orthorhombic ZrPbTe4 [Cmc21] | r2SCAN (remark: doubtful: so small a gap may close between the k-points) | calculated band gap E_g 0.1 eV
cubic strontium oxide [Fm-3m], in the unit cell of BaO | HSE06@PBE | calculated band gap E_g 3.8 eV [lab value: unstrained SrO (phase not stated): band gap 5.7 eV (indirect, approximate)]
trigonal ordered Hf0.2Ti0.8Se2 [P-3m1], at 6 gigapascals | LDA | calculated band gap E_g 0.0 eV
hexagonal GeC11 [P-6m2] | GFN1-xTB (tight binding) | calculated band gap E_g 0.0 eV
cubic Ca3GeS [Pm-3m] | PBEsol | calculated band gap E_g 0.0 eV
rhombohedral Ga5AlP2As4 [R3] | HSE06@PBE | calculated band gap E_g 1.6 eV
rhombohedral Rb4CdAsP [R3m] | r2SCAN | calculated band gap E_g 0.9 eV
wurtzite boron nitride | RPBE | calculated band gap E_g 5.5 eV [lab value: BN (phase not stated): band gap 6.4 eV (300 K, indirect)]
hexagonal HfSiC2 [P63mc] | PBE0 | calculated band gap E_g 2.6 eV
SnHfS2Se2, two-dimensional crystal | HSE06 | calculated band gap E_g 0.2 eV
zinc-blende aluminum arsenide, -3% biaxial strain parallel to (001), zero out-of-plane strain | GW (G0W0@LDA) | calculated band gap E_g 1.7 eV [lab value: unstrained AlAs (F-43m): band gap 2.16 eV (approximate)]
monoclinic MgPb4S3Se2 [Cm], sheared by +4.5% between the [001] and [010] axes | PBEsol | calculated band gap E_g 0.5 eV
tetragonal In2PN [P-4m2] | WC | calculated band gap E_g 0.0 eV
cubic thallium lead iodide [Pm-3m], at 4 gigapascals | PBE | calculated band gap E_g 0.8 eV [lab value: TlPbI3 (Cmcm) at ambient pressure: band gap 2.25 eV (single crystal)]
orthorhombic zinc metasilicate [Ibam], uniaxial [100] strain of -0.75% | PBEsol | calculated band gap E_g 3.5 eV
monoclinic ordered CuIn0.5Ga0.5O2 [P2/m], uniaxial [100] strain of -3% | GW (G0W0@PBEsol) | calculated band gap E_g 1.8 eV
Zn2SeTe [P3m1], +0.75% biaxial strain in the (11-20) plane | HSE06@PBE | calculated band gap E_g 1.1 eV [lab value: unstrained ZnSe0.5Te0.5 (alloy, F-43m): band gap 2.12 eV]
CdZnPt2F12 [P-1] | HSE06@PBE | calculated band gap E_g 4.1 eV
trigonal In2NSb [P3m1] | r2SCAN+D3(BJ) | calculated band gap E_g 0.0 eV
orthorhombic tellurium tetrafluoride [P212121], sheared by +4.5% between the [001] and [010] axes | PBE+D3(BJ) | calculated band gap E_g 3.9 eV
hexagonal MoPtTe4 [P-6m2] | rVV10 | calculated band gap E_g 0.0 eV
hexagonal Pd3Co3GeSi2 [P-6], ferromagnetic order | PBE | calculated band gap E_g 0.0 eV
cubic cesium calcium chloride, biaxially strained by +1.5% in the (110) plane | r2SCAN+rVV10 | calculated band gap E_g 6.0 eV
hexagonal Ru5Pt3 [P-6m2] | vdW-DF-C09 | calculated band gap E_g 0.0 eV